Simulation summary

crystal; space group; case; experiment; functional; calculated E_gap [eV]
Ti2Co2Cu; Immm, #71; -; -; DFT-HSE06; 0.00
LaCuS2; P3m1, #156; -; -; r2SCAN+D3(BJ); 1.78
3R-InCuO2; -; -; -; DFT (LDA); 0.36
AuSnSb; F-43m, #216; -; -; DFT (LDA); 0.00
ordered Bi2Te1.5S1.5; Pmn21, #31; -; Bi2Te1.5S1.5 (alloy, R-3m): band gap = 0.2 eV (ARPES at 10-80 K); HSE06+D3(BJ); 1.19
CsK2InCl6; R3, #146; (0001)-plane biaxial strain: +2%; -; DFT-HSE06; 5.20
K2NiF4-type Ba2ZrO4; -; -1% uniaxial strain parallel to [100]; -; DFT-HSE06; 4.62
La2Pb2S3OCl2; Pm, #6; -; -; DFT-PBEsol; 1.48
PNO; I212121; +1.6% uniaxial strain along [100], other dimensions held; -; DFT-PBEsol; 5.00
Zn3V2O8; P-1, #2; -; Zn3V2O8 (Cmce): band gap = 2.96 eV (powder, UV-vis absorption edge with integrating sphere); PBE0; 5.04
Ga2GeS; I-42d; -; -; r2SCAN+D3(BJ); 1.28
Rb2HOBr; P21/m; -1% uniaxial strain along [001]; -; DFT-r2SCAN; 4.04
MgZnPbSnS4; P2/m, #10; uniaxial ε_[010] = +2.4%, ε⊥ = 0; -; SCAN0; 1.33
Cd3ZnS2Te2; R3m, #160; -; -; M08-SO; 2.39
Sr2NbO4; I4/mmm, #139; at 10 gigapascals; -; DFT-HSE06; 0.00
RbHS; Cmcm, #63; -; -; DFT-HSE06; 4.15
GePTe3; R-3, #148; -; -; rVV10; 0.00
Pb2SnS3; Immm, #71; -; -; HSE12s; 0.26
RbHgInF6; P312, #149; in the unit cell of RbHgScF6; -; DFT (LDA); 2.77
Rb2CdZrO4; I-4, #82; -; -; DD-r2SCANH; 5.80
InGaAlSb3; Pmm2, #25; -; -; HISS; 1.19
SnCdSeTe; P4mm, #99; -; -; DFT-PBEsol; 0.00
Mo2Sn3Pb; Fmm2; -; -; DFT-r2SCAN; 0.00
RbCsTl2BrCl3; Pm, #6; -; -; DFT-HSE06; 4.20
Nb2WMoC4; Cm; -; -; r2SCAN+SOC; 0.00
ordered Cd0.5Zn0.5Se; P-4m2, #115; (001)-plane biaxial strain: +1%; unstrained Cd0.5Zn0.5Se (alloy, F-43m): band gap = 2.1 eV (experimental value quoted from Adachi's 2009 compilation); DFT-HSE06; 1.82
SrOCl; C2/m, #12; -; -; HSE06+D3; 4.86
InAl7As5Sb3; R3m; -; -; DFT-HSE06; 1.23
Ta4ZrNbW2Co4; Amm2, #38; (001)-plane biaxial strain: +1.5%; -; DFT-PBEsol; 0.00
CuAgGeSeTe2; P21, #4; -; -; r2SCANh; 0.58
K2NaAuO; P4/mmm, #123; -; -; DFT-HSE06; 1.80
Sc2InAlGa2N6; Pm, #6; -; -; GW (G0W0@HSE06); 2.47